Simulation summary

compound & symmetry & case & measured & functional & remark & result \\
\hline
SrScSb & I4/mmm & - & - & MACE-MPA-0 (machine-learned potential) & - & compression modulus 43 GPa \\
rhombohedral TiSrO$_3$ & R-3c, No. 167 & - & TiSrO3 (Pm-3m): volume 11.91 Å³/atom (diffraction) & DFT-HSE06 & - & average volume per atom 11.8 Å3/atom \\
monoclinic ZrS$_3$ & P2$_1$/m, No. 11 & +0.75% axial strain in the [100] direction & unstrained ZrS3 (ZrSe3 type, P21/m): smallest direct gap 2.57 eV (single crystal, E perpendicular to b, optical absorption) & TM & - & theoretical smallest direct gap 1.276 eV \\
VNb2 & I4/mmm & - & - & DFT-PBEsol & - & lowest zone-centre optic mode frequency (negative when imaginary) 172.2 1/cm \\
monoclinic ordered YTa$_{0.5}$Nb$_{0.5}$O$_4$ & C2, No. 5 & - & - & DFT-PBEsol & doubtful: two programs disagree under PBEsol & effective mass of electrons 2.38 mₑ \\
Bi4Te4SeS & P2/m & - & - & r²SCAN+D3(BJ) & - & lowest zone-centre optic mode frequency (negative when imaginary) 35.65 1/cm \\
hexagonal Sn$_3$Al$_2$Ba & P6/mmm, No. 191 & - & - & DFT-HSE06 & doubtful: the k-mesh, or the interpolation on it, may be too coarse & near-Fermi-level density of states (DOS, window half-width ≈ 0.2 eV) 0.430 states/eV per atom \\
Au2SbAsS4 & P1 & -1% biaxial strain in the (010) plane & - & TASK & - & theoretical energy gap 1.91 eV \\